DFT results

With PBEsol, we obtain for chalcopyrite BeSiN2 a volume of 8.3 Å³ per atom. As measured, BeSiN2 (Pna21) has a volume of 8.36 Å³/atom (diffraction).